When a Fe$_\text{Ag}$ center in 2H-elemental silver (sublattice concentration 1/36) is calculated with r²SCAN, the length of lattice vector a is 2.894 Å, the lattice parameter c is 4.759 Å, the average nearest-neighbor distance at the 12-coordinate dopant site is 2.871 Å and the volume change per atom is -0.532 %.
We ran PBEsol on a Ni$_\text{Cu}$ center (3-fold site) in Ba$_{3}$Cu$_{4}$Sb$_{4}$ [P$\bar{1}$] (sublattice concentration 1/12) and found that its length of lattice vector a is 4.525 Å, its lattice constant b is 4.732 Å, its lattice parameter c is 13.48 Å, its average nearest-neighbor distance at the 3-coordinate dopant site is 2.495 Å and its volume change per atom is -0.433 %.
When Ta$_{5}$Ru$_{6}$Cu [Immm] is calculated with r²SCAN, the length of lattice vector a is 4.411 Å, the lattice constant b is 6.258 Å and the lattice parameter c is 13.21 Å.
When CuGeSiP3 [Cm] is calculated with r²SCAN, the length of lattice vector a is 12.36 Å, the lattice constant b is 3.731 Å, the lattice parameter c is 5.319 Å, the mass density is 3.854 g/cc, the ⟨d$_{NN}$⟩ is 2.249 Å and the angle β between the conventional lattice vectors a and c is 115.4 degrees.
We ran r²SCAN on an As$_\text{P}$ center (site 3 of 4) in PtSi$_{4}$P$_{4}$ [P1] (6.25% As doping) and found that its length of lattice vector a is 5.114 Å, its lattice constant b is 5.966 Å, its lattice parameter c is 6.158 Å, its average nearest-neighbor distance at the 4-coordinate dopant site is 2.422 Å and its volume change per atom is 0.883 %.
When a Ni$_\text{Fe}$ center in FePt$_{3}$ [P4/mmm] (sublattice concentration 1/8) is calculated with r²SCAN, the length of lattice vector a is 3.896 Å, the lattice parameter c is 3.850 Å, the average nearest-neighbor distance at the 12-coordinate dopant site is 2.744 Å and the volume change per atom is -0.298 %.
We ran PBEsol on a Ga$_\text{Ni}$ center in MgRh$_{2}$NiN [P4/mmm] (sublattice concentration 1/6) and found that its length of lattice vector a is 3.956 Å, its lattice parameter c is 3.957 Å, its average nearest-neighbor distance at the 2-coordinate dopant site is 2.518 Å and its volume change per atom is 1.835 %.
We ran r²SCAN on Y substituting for Pt in Ti3Pt [Pm-3n] (12.5% Y) and found that its length of lattice vector a is 5.077 Å, its average nearest-neighbor distance at the 12-coordinate dopant site is 2.986 Å and its volume change per atom is 3.100 %.
We ran r²SCAN on SrZn2F6 [C2/m] and found that its length of lattice vector a is 10.19 Å, its lattice constant b is 4.010 Å and its lattice parameter c is 7.388 Å.
Experimentally, NaLiTe (Pnma) has a = 7.74 Å (Guinier X-ray powder diffraction, on the paper's own axes). When NaLiTe [Pnma] is calculated with HSE06, the length of lattice vector a is 7.685 Å, the lattice constant b is 4.566 Å, the lattice parameter c is 8.329 Å, the mass density is 3.580 g/cc, the ⟨d$_{NN}$⟩ is 2.917 Å and the smallest interatomic separation is 2.800 Å.
When Ti$_{3}$W$_{2}$Rh [P4/mmm] is calculated with r²SCAN, the length of lattice vector a is 3.125 Å, the lattice parameter c is 9.514 Å, the mass density is 10.98 g/cc, the ⟨d$_{NN}$⟩ is 2.717 Å and the average nearest-neighbor distance around W (CN = 8) is 2.724 Å.
When a Zn$_\text{Cu}$ center in Ba$_{3}$Cu$_{2}$Fe$_{2}$O$_{5}$Se$_{2}$ [Fmmm] (sublattice concentration 1/4) is calculated with r²SCAN (remark: not the ground state), the length of lattice vector a is 5.748 Å, the lattice constant b is 5.720 Å, the lattice parameter c is 29.03 Å, the average nearest-neighbor distance at the 4-coordinate dopant site is 2.497 Å and the volume change per atom is 2.255 %.
When Zn$_{6}$S$_{5}$Se [C222] is calculated with HSE06, the length of lattice vector a is 5.471 Å, the lattice constant b is 16.41 Å, the lattice parameter c is 5.471 Å, the mass density is 4.270 g/cc, the ⟨d$_{NN}$⟩ is 2.360 Å and the average nearest-neighbor distance around Zn (CN = 4) is 2.369 Å.
When Hg$_{2}$Zn$_{5}$S$_{6}$Te [R3m] is calculated with r²SCAN, the length of lattice vector a is 3.979 Å and the lattice parameter c is 69.05 Å.
When a Cl$_\text{S}$ center (site 7 of 8) in NbW$_{3}$S$_{8}$ [Pm] (sublattice concentration 1/32) is calculated with r2SCAN+D3(BJ), the length of lattice vector a is 6.360 Å, the lattice constant b is 3.215 Å, the lattice parameter c is 11.10 Å, the average nearest-neighbor distance at the 3-coordinate dopant site is 2.472 Å and the volume change per atom is 0.058 %.
We ran HSE06 on Ta substituting for Mg (4-fold site) in Mg2SiO4 [Cmc21] (1 in 12) and found that its length of lattice vector a is 2.832 Å, its lattice constant b is 9.421 Å, its lattice parameter c is 9.329 Å, its average nearest-neighbor distance at the 4-coordinate dopant site is 2.190 Å and its volume change per atom is 2.817 %.
We ran r²SCAN on a Si$_\text{Al}$ center in D0c Pt$_{3}$Al (sublattice concentration 1/8) and found that its length of lattice vector a is 5.465 Å, its lattice parameter c is 7.901 Å, its average nearest-neighbor distance at the 12-coordinate dopant site is 2.747 Å and its volume change per atom is -0.042 %.
We ran r²SCAN on an Au$_\text{Ag}$ center in AgInGa$_{2}$ [P4/mmm] (sublattice concentration 1/8) and found that its length of lattice vector a is 3.102 Å, its lattice parameter c is 8.152 Å, its average nearest-neighbor distance at the 12-coordinate dopant site is 2.920 Å and its volume change per atom is 0.086 %.
We ran r²SCAN on Sr$_{5}$Ga$_{2}$Al$_{3}$Sn [P$\bar{6}$m2] and found that its length of lattice vector a is 5.759 Å and its lattice parameter c is 10.74 Å.
We ran r²SCAN on SrAl$_{2}$Te$_{4}$ [P4/nbm] and found that its length of lattice vector a is 8.386 Å and its lattice parameter c is 6.736 Å.
When Nb substituting for Zr in Zr2PdAl3 [R-3m] (1 in 8) is calculated with r²SCAN, the length of lattice vector a is 5.322 Å, the lattice parameter c is 12.57 Å, the average nearest-neighbor distance at the 16-coordinate dopant site is 3.091 Å and the volume change per atom is -1.260 %.
When a Mn$_\text{Mo}$ center (site 4 of 4) in Mo$_{3}$RuN$_{4}$ [P$\bar{6}$m2] (16.7% Mn doping) is calculated with PBEsol, the length of lattice vector a is 2.829 Å, the lattice parameter c is 22.13 Å, the average nearest-neighbor distance at the 6-coordinate dopant site is 2.084 Å and the volume change per atom is -1.912 %.
When TiRu$_{2}$Ni$_{2}$Al$_{3}$ [Cm] is calculated with r²SCAN, the length of lattice vector a is 5.755 Å, the lattice constant b is 11.88 Å and the lattice parameter c is 3.021 Å.
We ran r²SCAN on a Pb$_\text{In}$ center in SrAu$_{2}$In [R$\bar{3}$m] (sublattice concentration 1/8) and found that its length of lattice vector a is 4.785 Å, its lattice parameter c is 15.40 Å, its average nearest-neighbor distance at the 6-coordinate dopant site is 2.942 Å and its volume change per atom is 0.282 %.